formula, space group, theory, volume [Å³/atom], experimental value
LaAl3, P63/mmc, r²SCAN, 21.1, -
K2YPuO6, Fm-3m, r²SCAN, 15.3, -
Cl5 Fe1 K1 Li1, C2/c, r2SCAN+U+rVV10, 25.7, -
Pd12GaSn3, P4/mmm, r²SCAN, 15.7, -
Sr8As3P2, Cmmm, r2SCAN+rVV10, 31.9, -
Cs6 I8 Ra1, R-3, r2SCAN+rVV10, 54.4, -
Co6 F7 O5, P1, r2SCAN+U, 10.4, -
As4 Cu3 Mg1 Sr2, P-4m2, r²SCAN, 19.7, -
Ge1 Mn1 O6 Pt1, P-31c, r2SCAN+U, 9.7, -
Ga2 Pd3 Y3, Cmcm, r²SCAN, 20.6, -
Ag3 Ca2 Pd2, C2/m, r²SCAN, 20.7, -
S1 Sn1 Te2 Y4, Imma, r2SCAN+rVV10, 27.3, -
Ca2 Ga2 Ru1, Immm, r²SCAN, 22.0, -
Au1 Mg1 Sr4, P2_1/m, r²SCAN, 40.6, -
Fe13 Si3, Pm-3m, r²SCAN, 11.3, -
Ag1 Al3 Au4 Sr2, P-4m2, r²SCAN, 21.8, -
SrMg4, I4/m, r²SCAN, 28.1, SrMg4 (P63/mmc): volume = 30.15 Å³/atom (diffraction)
Ge7 Si25, P1, r²SCAN, 20.7, -
Ag2 In1, Cmcm, r²SCAN, 18.9, -
Sr3PdCu3, C2/m, r²SCAN, 25.7, -
Cd1 Np1 O6 Pb2, P2_1/c, r2SCAN+U, 15.3, -
V2CrPd, P4/mmm, r²SCAN, 13.7, -
Sc2RhAu, P4/mmm, r²SCAN, 18.0, -
Ni1 Rh1 Ta2, I4/mmm, r²SCAN, 14.8, -